Nb3S2 (I4/mmm) by r2SCAN+D4 => incompressibility 76 GPa
Hf7Mg16O32Tc (C2/m, monoclinic) by r2SCAN meta-GGA (remark: the magnetic order is undecided) => maximum on-site magnetic moment 1.78 Bohr magnetons, saturation magnetisation μ_0M_s 0.05 T, E(lowest non-FM order) − E(FM) 0.0 meV per magnetic atom
Ba2Ag2Te3 (C2/m) by an optimally tuned hybrid (PBE-based) => tuned short-range Hartree–Fock exchange fraction 37.3 %, spread of the Wannier function used for tuning 3.54 Å²
Ag3Ga2InSe6 (I-4, tetragonal), substitutional Sn on the In site by the study of a defect (r2SCAN+rVV10, against HSE06's band edges) => formation energy of the defect with the Fermi level at mid-gap, under growth conditions that favour it 0.32 eV
Nd4Bi3Te (I4/mmm) by r2SCAN+rVV10 (remark: 4f moments left out) => magnetic moment 0.00 μB per atom
Bi2O2Se (I4/mmm) by r2SCAN+D4 => rigidity modulus 31 GPa, elastic modulus (E) 83 GPa; vs measured: Young's modulus 59.9 GPa
Au5Pd5Y2 (C2/m, monoclinic) by r2SCAN meta-GGA => heat of formation -0.61 eV per atom
AsLa2Sn (Cmcm, orthorhombic) by r2SCAN+rVV10 => heat of formation -1.37 eV per atom
LiScBr4 (P2/m) by r2SCAN+rVV10 => energy of the self-trapped hole level above the valence band maximum 1.77 eV, self-trapping energy of the hole polaron 0.60 eV
Pr3InC (Pm-3m) by r2SCAN meta-GGA (remark: 4f moments left out) => magnetic moment 0.00 μB per atom
Be4Cd3OsP16Sn8 (I-4, tetragonal) by r2SCAN meta-GGA => cell volume per atom 22.2 Å^3/atom
rock salt CTa (Fm-3m, cubic), (100) surface by RPBE (remark: on (100), next to C and Ta) => RPBE activation energy for H2 dissociation from the gas phase 0.81 eV, H2 dissociation TS energy (RPBE) 0.81 eV, dissociative chemisorption energy of H2 with fragments on neighbouring sites at the RPBE level 0.65 eV
Ce2Ge3Ni (P6/mmm, hexagonal) by r2SCAN meta-GGA => heat of formation -0.81 eV per atom
CdFe3O32P8Zn8 (P-1, triclinic) by r2SCAN+U => rigidity modulus 32 GPa, elastic modulus (E) 87 GPa
ScCu (Pnma), (210) surface by r2SCAN meta-GGA => vacuum work function 3.74 eV
Pd4InSb (Pnma) by r2SCAN meta-GGA => heat of formation -0.48 eV per atom
Si3Y5 (P63/mcm, hexagonal), (0001) surface by r2SCAN meta-GGA => r2SCAN molecular adsorption energy of CH4 -0.29 eV
ordered CdSe0.8S0.2 (P3m1, trigonal), substitutional As on the S site by the study of a defect (r2SCAN+rVV10, along one configuration coordinate) => full width at half maximum of the defect emission at 300 K 0.33 eV, HR factor of the defect 17.4
O4ScW (P-1, triclinic) by r2SCAN+U (remark: the magnetic order is undecided) => maximum on-site magnetic moment 0.40 Bohr magnetons, saturation magnetisation μ_0M_s 0.17 T, E(lowest non-FM order) − E(FM) 0.0 meV per magnetic atom
SiTe (Cmc21, orthorhombic) by r2SCAN+rVV10 => cell volume per atom 28.7 Å^3/atom
Pb3SnZr5 (P63/mcm, hexagonal), (10-10) surface by r2SCAN meta-GGA (remark: on (10−10), next to Zr) => Ea(H2* dissociation, r2SCAN) 0.08 eV, final-state energy for H2 dissociation onto adjacent sites (r2SCAN) -1.45 eV, r²SCAN transition state energy for dissociative chemisorption of H2 -0.20 eV
Y5Si2Te2 (Cmce) by r2SCAN meta-GGA => rigidity modulus 38 GPa, elastic modulus (E) 94 GPa
Ca2GePt2 (C2/c, monoclinic) by DFT-LDA => magnetic moment 0.00 μB per atom
BaZn3 (Pmmn, orthorhombic) by r2SCAN+rVV10 => heat of formation -0.21 eV per atom
B2FeLaO6 (R-3, rhombohedral), (10-14) surface by r2SCAN+U => specific surface energy 0.70 J/m2
Ge3Nb3V2 (P63/mcm, hexagonal) by r2SCAN meta-GGA => ρ 8.05 g/cm³, energy above the lowest-energy combination of other phases 25 meV/atom, cohesive energy of the solid 5.53 eV per atom, density of states at the Fermi level 0.59 per eV per atom
TaW7 (P4/mmm), interstitial F by r2SCAN meta-GGA => binding energy of an extra fluorine atom to the host lattice -2.08 eV, relaxation volume Ω_rel of an interstitial fluorine atom 11.9 Å^3, Δμ_tot of the cell upon incorporation of a single F atom 0.00 Bohr magnetons
Ag2CuSbTe4 (I-42m, tetragonal), compare: mixture by RPBE => electronic band gap from the Hammer–Hansen–Nørskov (RPBE) functional 0.00 eV
Te3Tl5 (I4/mcm, tetragonal) by r2SCAN+rVV10 => heat of formation -0.34 eV per atom; vs measured: formation enthalpy -216.7 kJ/mol (298 K)
BiCuP2Te6 (R-3, rhombohedral), (0001) surface by r2SCAN+rVV10 => ionisation energy 5.53 eV
NiO (Fm-3m) by r2SCAN meta-GGA => heat of formation -1.17 eV per atom; vs measured: formation enthalpy -239.7 kJ/mol (298 K, Kubaschewski thermochemical tables)
InSSc3 (Pnma, orthorhombic), (203) surface by r2SCAN+rVV10 => vacuum work function 3.48 eV